We ran r2SCAN+D3(BJ) on beryllium difluoride (space group #72) and found that its calculated Eg^dir is 9.251 eV.
When Ca2ZrHfO6 (space group P4mm) is calculated with PBE0, the calculated Eg^dir is 6.260 eV.
When LaNaO6Sn2 (space group #123) is calculated with PBE0@PBE, the calculated Eg^dir is 4.584 eV.
When Al3GaP4 (space group #8) (+3.6% uniaxial strain parallel to [010]) is calculated with LDA, the calculated Eg^dir is 1.261 eV.
We ran PBEsol on HfO8Zr3 (space group #121) (+1% uniaxial strain parallel to [110]) and found that its calculated Eg^dir is 4.104 eV.
When a sheet of WMoSe4 is calculated with HSE06 (remark: doubtful: the gap is so narrow that the bands may be crossed or inverted), the calculated Eg^dir is 0.128 eV.
When wurtzite cadmium(II) sulfide is calculated with LDA (VWN), the calculated Eg^dir is 0.939 eV. In the lab, it shows a band gap of 2.4 eV (295 K).
We ran rev-vdW-DF2 on CdPbSe2 (space group #8) (remark: doubtful: the gap is so narrow that the bands may be crossed or inverted) and found that its calculated Eg^dir is 1.036 eV.
We ran HSE06 on AlGaO3 (space group #148) and found that its calculated Eg^dir is 6.075 eV. In experiments on AlGaO3 (alloy, R-3c), the band gap is 6.45 eV (film, XPS energy-loss onset).
When HfO3Zn (space group #161) is calculated with HSE06, the calculated Eg^dir is 5.403 eV.
We ran r²SCAN on C3Ge2Pb (space group #156) and found that its calculated Eg^dir is 0.859 eV.
We ran GW (G0W0 from PBE) on Ga2InN3 (space group #119) ((001) plane strained biaxially by -2%) and found that its calculated Eg^dir is 1.474 eV.
When AlBiO3 (space group R-3) (on the lattice of TiBiO3) is calculated with HSE06, the calculated Eg^dir is 2.898 eV.
We ran HSE06 on Ge5Sn7 (space group #156) (remark: doubtful: the k-points may have missed a band edge, or a crossing of bands) and found that its calculated Eg^dir is 0.403 eV.
When BiNaSe2 (space group #166) (keeping the AgBiSe2 lattice) is calculated with HSE06@PBE, the calculated Eg^dir is 1.537 eV.
When disodium metasilicate (space group #36) is calculated with GW (G0W0 from PBE), the calculated Eg^dir is 7.121 eV.
We ran PBE0 on dicopper oxide (space group #224) (under uniaxial strain of +3% in the [111] direction, other dimensions fixed) and found that its calculated Eg^dir is 2.511 eV. In the lab, unstrained Cu2O (cubic, Pn-3m) shows a band gap of 2.17 eV (298 K).
We ran PW91 on NbO5Ta (space group #6) and found that its calculated Eg^dir is 2.468 eV.
We ran revTPSS on cubic perovskite caesium calcium bromide and found that its calculated Eg^dir is 5.071 eV.
We ran GW (G0W0 from PBE) on BrI2Na3 (space group #164) (+3% (0001) biaxial strain, out-of-plane dimension fixed) and found that its calculated Eg^dir is 5.272 eV.
We ran GW (G0W0 from PBE) on Al4SSe3 (space group #156) and found that its calculated Eg^dir is 3.346 eV.
When GeS3SeSn (space group #1) (-1.5% uniaxial strain parallel to [001]) is calculated with r2SCANh, the calculated Eg^dir is 2.813 eV.
When Mg5ZnSe6 (space group Cmmm) is calculated with PBEsol, the calculated Eg^dir is 0.717 eV.
When a two-dimensional crystal of Mo3S8W (biaxially strained in plane by +3.2%) is calculated with PBE, the calculated Eg^dir is 1.381 eV.
When SSeZn2 (space group #186) is calculated with PBEsol0, the calculated Eg^dir is 3.015 eV.
When TiSn2SiO8 (space group P3m1) (at 4 GPa) is calculated with HSEsol, the calculated Eg^dir is 5.153 eV.
We ran PBEsol on rutile titania (space group #136) (under uniaxial strain of +4.5% in the [110] direction, other dimensions fixed) and found that its calculated Eg^dir is 1.871 eV. Measurements on unstrained TiO2 (rutile, P42/mnm) find a smallest direct gap of 3.2 eV.
We ran HSE06@PBE on Al2O8SnW (space group #8) ([100]–[010] shear strain: +3.38%) and found that its calculated Eg^dir is 3.945 eV.
We ran PBE0@PBE on thortveitite-type magnesium diarsenate (space group #12) ((001) plane strained biaxially by -2%) and found that its calculated Eg^dir is 5.780 eV.
When GaIn2P3 (space group #119) ((110) plane strained biaxially by -3%) is calculated with TASK, the calculated Eg^dir is 1.894 eV.
We ran HSE06 on Zn2GeHfO6 (space group R3) and found that its calculated Eg^dir is 4.789 eV.
When zinc blende cadmium(II) selenide (space group #216) (+0.5% uniaxial strain parallel to [110]) is calculated with PBE0, the calculated Eg^dir is 2.026 eV. Measurements on unstrained CdSe (zincblende, F-43m) find a band gap of 1.7 eV (300 K).